First-principles data

HSE06+BSE gives SO2 (space group P21) (at 6 GPa) a ground-state direct-exciton binding energy of 1.930 eV and an energy of the first bright exciton of 2.103 eV.
In experiments on CO (P213), the refractive index is 1.3 (film, at 632.8 nm, 20 K, laser interferometry). HSE06+BSE predicts that alpha-carbon monoxide (space group P2₁3, cubic) (1 GPa) has a ground-state direct-exciton binding energy of 3.911 eV, an energy of the first bright exciton of 3.881 eV and a refractive index n at 589 nm with electron-hole interaction of 1.547.
HSE06+BSE gives K₂CsNbO₄ (space group I-4, tetragonal) a ground-state direct-exciton binding energy of 1.137 eV, an energy of the first bright exciton of 4.143 eV and a refractive index n at 589 nm with electron-hole interaction of 1.729.
HSE06+BSE predicts that RbSnInBr4Cl2 (space group C2) (-2.4% biaxial strain in the (001) plane) has a ground-state direct-exciton binding energy of 1.198 eV.
HSE06+BSE gives calcium cyanamide (space group P6₃/mmc, hexagonal) a ground-state direct-exciton binding energy of 0.572 eV and a refractive index n at 589 nm with electron-hole interaction of 1.936.
HSE06+BSE gives SrCaTi₂SnO₈ (space group Cm, monoclinic) a ground-state direct-exciton binding energy of 1.285 eV, an energy of the first bright exciton of 3.641 eV and a refractive index n at 589 nm with electron-hole interaction of 2.074.
G0W0+BSE gives CsKH2S2 (space group Pm) a ground-state direct-exciton binding energy of 0.792 eV, an energy of the first bright exciton of 4.985 eV and a refractive index n at 589 nm with electron-hole interaction of 1.741.
HSE06+BSE predicts that Ba₂CaMoO₆ (space group C2/m, monoclinic) has a ground-state direct-exciton binding energy of 1.097 eV and an energy of the first bright exciton of 3.104 eV.
HSE06+BSE predicts that Cl₃F (space group Cmc2₁, orthorhombic) (4 GPa) has a ground-state direct-exciton binding energy of 2.175 eV and an energy of the first bright exciton of 3.429 eV.
Experimentally, BN (4-coordinated) has a refractive index of 2.117 (at 589 nm). Experimentally, BN (hexagonal, P63/mmc) has an exciton binding energy of 130 meV. HSE06+BSE gives w-boron nitride (space group P6₃mc, hexagonal) a ground-state direct-exciton binding energy of 0.585 eV, an energy of the first bright exciton of 9.343 eV and a refractive index n at 589 nm with electron-hole interaction of 2.202.
HSE06+BSE gives sodium tellurate (space group I-42m, tetragonal) a ground-state direct-exciton binding energy of 2.943 eV and an energy of the first bright exciton of 2.956 eV.
HSE06+BSE gives K₂H₂IBr₃ (space group P3m1, trigonal) a ground-state direct-exciton binding energy of 1.388 eV and a refractive index n at 589 nm with electron-hole interaction of 1.854.
HSE06+BSE predicts that Sc₆YInO₁₂ (space group R-3, rhombohedral) has a ground-state direct-exciton binding energy of 0.801 eV, an energy of the first bright exciton of 5.314 eV and a refractive index n at 589 nm with electron-hole interaction of 2.097.
G0W0+BSE predicts that Sr₃Ti₂ZrO₉ (space group P-3m1, trigonal) (+2.4% (0001) biaxial strain) has a ground-state direct-exciton binding energy of 0.557 eV and a refractive index n at 589 nm with electron-hole interaction of 2.250.
When SiO2 (C2/c) is measured, the refractive index is 1.59 (coesite, at 589 nm, single listed index). When SiO2 (α-quartz, P3121) is measured, the exciton binding energy is 0.6 eV (single crystal, approximate, absorption edge minus first exciton peak). HSE06+BSE gives coesite (silica) (space group C2/c, monoclinic) a ground-state direct-exciton binding energy of 1.016 eV and a refractive index n at 589 nm with electron-hole interaction of 1.646.
HSE06+BSE predicts that ordered Zr₀.₅Ti₀.₂₅Hf₀.₂₅O₂ (space group Imm2, orthorhombic) has a ground-state direct-exciton binding energy of 0.667 eV and a refractive index n at 589 nm with electron-hole interaction of 2.277.
HSE06+BSE gives RbLiSnCl₆ (space group P312, trigonal) (+1.6% biaxial strain parallel to (0001), zero out-of-plane strain) a ground-state direct-exciton binding energy of 2.078 eV and an energy of the first bright exciton of 2.977 eV.
In experiments on BaTiO3 (phase not stated), the refractive index is 2.4 (single crystal, at 589 nm, described as isotropic). G0W0+BSE predicts that BaTiO3 (space group R-3) has a ground-state direct-exciton binding energy of 1.023 eV, an energy of the first bright exciton of 4.574 eV and a refractive index n at 589 nm with electron-hole interaction of 2.196.
G0W0+BSE predicts that CaBi₂HfO₆ (space group R3, rhombohedral) has a ground-state direct-exciton binding energy of 0.408 eV, an energy of the first bright exciton of 4.232 eV and a refractive index n at 589 nm with electron-hole interaction of 2.401.
HSE06+BSE predicts that Y₂CN₂O₂ (space group P6₃/mmc, hexagonal) has a ground-state direct-exciton binding energy of 0.851 eV and a refractive index n at 589 nm with electron-hole interaction of 1.986.
HSE06+BSE gives RbIF₆ (space group R-3, rhombohedral) a ground-state direct-exciton binding energy of 2.199 eV, an energy of the first bright exciton of 2.860 eV and a refractive index n at 589 nm with electron-hole interaction of 1.772.
HSE06+BSE gives Li5CuO4 (space group C2/m) a ground-state direct-exciton binding energy of 2.188 eV.
HSE06+BSE predicts that Cs₂S₂O₅ (space group P1, triclinic) has a ground-state direct-exciton binding energy of 2.231 eV, an energy of the first bright exciton of 3.108 eV and a refractive index n at 589 nm with electron-hole interaction of 1.733.
HSE06+BSE gives wurtzite beryllium sulfide (-1.5% (11-20) biaxial strain) (remark: doubtful: the reference from which the result counts may be unsound) a ground-state direct-exciton binding energy of 0.309 eV.